DFT results

According to HSE06 hybrid DFT, Ba4CaS5 (space group I4/mmm) has a calculated smallest direct gap of 3.058 eV.

In the lab, In0.5Al0.5P (zincblende random alloy, F-43m) shows a smallest direct gap of 2.6 eV (film, low-temperature optical absorption). According to GLLB-SC, CuPt-ordered InAlP2 (space group R3m) (+1% uniaxial strain along [0001]) has a calculated smallest direct gap of 2.653 eV.

According to WC, Mg3HfTi2N6 (space group C2/m, #12) has a calculated smallest direct gap of 1.320 eV.

At the HISS level, K4OBrI (space group I4mm, #107) shows a calculated smallest direct gap of 2.946 eV.

According to SCAN, SrAg2Te2 (space group P-3m1, #164) has a calculated smallest direct gap of 1.200 eV.

According to GW (G₀W₀@HSE06), AlSiTe3 (space group C2/m, #12) has a calculated smallest direct gap of 2.045 eV.

According to r2SCAN+rVV10, Pb2HfO4 (space group P42/mbc, #135) (at the lattice parameters of Sn2HfO4) has a calculated smallest direct gap of 2.507 eV.

According to HSE06@PBE, ZnSiN2 (space group R-3m) (+2.4% uniaxial strain along [0001]) has a calculated smallest direct gap of 4.222 eV.

At the HSE06 hybrid DFT level, In2AlAs3 (space group Imm2, #44) (at the lattice parameters of In2AlP3) shows a calculated smallest direct gap of 1.770 eV.

At the r2SCAN+SOC level, In3AsS2Se4 (space group Cm) (on the lattice of Sb3AsS2Se4) shows a calculated smallest direct gap of 0.825 eV.

According to AM05, LiSr2AgSb2 (space group P-6m2, #187) has a calculated smallest direct gap of 0.587 eV.

According to B3PW91, PbSi5 (space group C2/m, #12) has a calculated smallest direct gap of 1.016 eV.

In experiments on unstrained MgTe (F-43m), the band gap is 3.67 eV (2 K). At the DSH level, magnesium telluride (space group F-43m, #216) (uniaxial strain ε = +0.8% along [001]) shows a calculated smallest direct gap of 3.691 eV.

In the lab, unstrained LaScO3 (Pnma) shows a band gap of 6.0 eV (onset of optical conductivity). At the GW (G₀W₀@HSE06) level, orthorhombic LaScO3 (space group Pnma) (+1.6% biaxial strain in the (001) plane) shows a calculated smallest direct gap of 6.767 eV.

At the MS0 level, ZnPb2I6 (space group C2/m, #12) shows a calculated smallest direct gap of 2.433 eV.

According to HISS, Sc5InYN7 (space group R3m, #160) has a calculated smallest direct gap of 2.785 eV.